| Crystal | Space group | Case | Method | Remark | Result | expt. |
|---|---|---|---|---|---|---|
| BeMgS4Zn2 | I-42m | - | HSE | - | calculated min. direct gap 4.197 eV; median optical transition energy 7.875 eV | - |
| ISbSr2 | R-3m | - | GGA-PBEsol | - | calculated min. direct gap 1.288 eV | - |
| C3H6N10Te3 | P1 | at 2 GPa | HSE06+D3(BJ) | doubtful | calculated min. direct gap 0.411 eV | - |
| CdPb3S2Se2 | R3m | -0.75% biaxial strain in the (11-20) plane | HSE12s | - | calculated min. direct gap 0.957 eV | - |
| Br5Cs2OTa | I4mm | on the lattice of Cs2TaOCl5 | GGA-PBEsol | - | calculated min. direct gap 1.720 eV | - |
| C24F16N2 | P21/c | - | DD-r2SCANH | - | calculated min. direct gap 3.757 eV | - |
| Cs2LuScSe4 | R-3m | - | TASK | - | calculated min. direct gap 2.915 eV | - |
| chalcopyrite AgGaS2 | I-42d | +1.6% biaxial strain in the (100) plane | r2SCANh | - | calculated min. direct gap 2.142 eV | unstrained AgGaS2 (I-42d): band gap 2.73 eV |
| CuPbSbTe3 | P21/m | - | HSE | - | calculated min. direct gap 1.048 eV | - |
| tetragonal zircon BiVO4 | I41/amd | +1.5% uniaxial strain along [001] | HSEsol | - | calculated min. direct gap 3.775 eV | - |
| AlB5N4P2 | R3 | - | PBE0 | - | calculated min. direct gap 4.275 eV | - |
| C3N6Y2 | C2/m | -2.4% biaxial strain in the (001) plane | HSE | - | calculated min. direct gap 3.726 eV | - |
| SSc4Se3Te2 | R3m | - | HSE06+D3(BJ) | - | calculated min. direct gap 1.981 eV | - |
| Li2Si3O7 | Pbcm | -1.6% uniaxial strain along [100] | DD-r2SCANH | - | calculated min. direct gap 9.914 eV | - |
| GeMgO3 ilmenite | - | -1% uniaxial strain along [0001] | HSE | - | calculated min. direct gap 6.126 eV; harmonic mean of the directional hole effective masses 1.864 m_0; E_strained − E_unstrained 0.987 meV per atom; uniaxial stress (tension positive) -2.917 GPa | unstrained GeMgO3 (Pbca): optical gap 5.68 eV (polycrystal, 295 K, diffuse reflectance) |
| PtSe3Sn | C2/m | on the lattice of PdSnSe3 | vdW-DF | - | calculated min. direct gap 0.911 eV | - |
| CoO6Sr2Ta | Fm-3m | - | HSE12 | - | calculated min. direct gap 4.417 eV; median optical transition energy 9.780 eV | - |
| Be2Se3Te2Zn3 | R3m | - | HSE | - | calculated min. direct gap 1.900 eV | - |
| C10H5ClO3 | P-1 | at 6 GPa | HSE06+D3(BJ) | - | calculated min. direct gap 3.793 eV | - |
| FLa2NTe | C2/m | - | M06-HF | - | calculated min. direct gap 7.332 eV | - |
| pyrochlore O7Sc2Si2 | Fd-3m | - | B3LYP | - | calculated min. direct gap 5.945 eV | - |
| Br3IK2Mg | Immm | at 1.5 GPa | SCAN0 | - | calculated min. direct gap 6.103 eV; median optical transition energy 10.28 eV | - |
| α-O7P2Sn2 | - | - | HSE | - | calculated min. direct gap 4.513 eV | - |
| BeCd4S5 | I-4 | +2.25% biaxial strain in the (001) plane | HSE | - | calculated min. direct gap 2.477 eV; harmonic mean of the directional hole effective masses 0.438 m_0; E_strained − E_unstrained 4.419 meV per atom; average in-plane stress (tensile positive) 1.461 GPa | - |